Benchmark for C6H14Cl2N2O2Zn (P-1)

Volume
- calculated, rVV10: 10.43 Å³/atom
- calculated, r2SCAN+rVV10: 10.24 Å³/atom
- expt.: 11.14 Å³/atom (150 K, diffraction)